Simulation summary

orthorhombic AuLaTe$_{2}$ (Pnnm, #58) was studied in GGA-PBEsol, where its volume equals 32.9 Å³/atom. RhNi2Zn3 (P4/mmm) was studied in GGA-PBEsol, where its volume equals 12.0 Å³/atom. Within HSE, chalcopyrite InAuTe$_{2}$ is found to have a volume of 33.2 Å³/atom. Within GFN1-xTB (tight binding), rhombohedral Al$_{4}$InP$_{5}$ (R3m, #160) ((0001) biaxial strain, ε = -0.5%) is found to have a volume of 22.3 Å³/atom. Within HSE, B2 AlRh (under uniaxial strain of +1% in the [110] direction) is found to have a volume of 13.1 Å³/atom. hexagonal BaSiTeO$_{6}$ (P-6c2, #188) was studied in r²SCAN, where its volume equals 13.9 Å³/atom. Within ωB97X, trigonal FeCa$_{2}$O$_{3}$ (P-3m1, #164) is found to have a volume of 12.7 Å³/atom. Within PET-OMat-S (machine-learned potential), Ti3Pt (Pm-3n) is found to have a volume of 16.0 Å³/atom. When Ti3Pt (Pm-3n) is measured, the volume is 15.91 Å³/atom (diffraction). Within r2SCAN+rVV10, monoclinic InLiCs$_{2}$I$_{4}$ (P2/m, #10) is found to have a volume of 44.4 Å³/atom. Within MACE-MPA-0 (machine-learned potential), orthorhombic Ga$_{3}$Ag$_{4}$Y$_{2}$Si (Amm2, #38) is found to have a volume of 19.7 Å³/atom. AgBi3O6 (P2/m) was studied in GGA-PBEsol, where its volume equals 15.1 Å³/atom. Within SevenNet-l3i5 (machine-learned potential), tetragonal CsMg$_{4}$SbBi$_{2}$ (P4/mmm, #123) is found to have a volume of 33.2 Å³/atom. Within vdW-DF-cx, VRu2Si (Fm-3m) (remark: not the ground state) is found to have a volume of 12.9 Å³/atom. Within r²SCAN, CsNaSeF6 (P312) is found to have a volume of 20.2 Å³/atom. Within HISS, monoclinic Ga$_{2}$Al$_{3}$Sb$_{2}$As$_{3}$ (Cm, #8) ((001) biaxial strain, ε = -0.5%) is found to have a volume of 24.7 Å³/atom. Within GGA-PBEsol, tetragonal Ga$_{2}$CoRu (P4/mmm, #123) is found to have a volume of 12.5 Å³/atom. Within MACE-MPA-0 (machine-learned potential), rhombohedral AgFeBa$_{2}$ (R3m, #160) is found to have a volume of 40.1 Å³/atom. Within CHGNet 0.3.0+D3(BJ) (machine-learned potential), rhombohedral ZrSe$_{2}$ (R-3m, #166) (under 4 GPa) is found to have a volume of 22.8 Å³/atom. hexagonal SnZr$_{2}$N (P6$_{3}$/mmc, #194) was studied in HSE12s, where its volume equals 17.1 Å³/atom. Within HSEsol, rhombohedral NbHf$_{2}$C$_{2}$ (R-3m, #166) is found to have a volume of 13.9 Å³/atom. Ge2SiC (P-4m2) (at 6 GPa) was studied in GFN1-xTB (tight binding), where its volume equals 17.0 Å³/atom. orthorhombic Mn$_{5}$Si (Cmmm, #65) was studied in PET-OMat-S (machine-learned potential), where its volume equals 11.0 Å³/atom. Within BEEF-vdW, tetragonal SnCd$_{2}$GeAs$_{4}$ (I-4, #82) is found to have a volume of 28.5 Å³/atom. orthorhombic GaZn$_{2}$LiSr (Imm2, #44) was studied in DFT-LDA, where its volume equals 19.3 Å³/atom. B1 ScS (under uniaxial strain of +3.6% in the [110] direction) was studied in r²SCAN, where its volume equals 17.9 Å³/atom. When unstrained ScS (Fm-3m) is measured, the volume is 17.23 Å³/atom (diffraction). tetragonal ZnAu$_{2}$Ni (P4/mmm, #123) was studied in rMS-RPBEl, where its volume equals 14.5 Å³/atom. Within PET-OMat-S (machine-learned potential), Zr2Co2Ag (Immm) (-0.75% biaxial strain in the (001) plane) is found to have a volume of 16.5 Å³/atom. tetragonal AgCuSc$_{2}$ (P4/mmm, #123) was studied in GGA-PBEsol, where its volume equals 18.1 Å³/atom. SrCu2O3 (Cmmm) (at 5 GPa) was studied in HSE, where its volume equals 12.6 Å³/atom. tetragonal CaKAs (P4/nmm, #129) was studied in r²SCAN, where its volume equals 33.3 Å³/atom. tetragonal CuCaPN (P4/nmm, #129) was studied in DFT-LDA, where its volume equals 13.6 Å³/atom. Within r²SCAN, CuAg2SnTe4 (I-42m) is found to have a volume of 30.9 Å³/atom.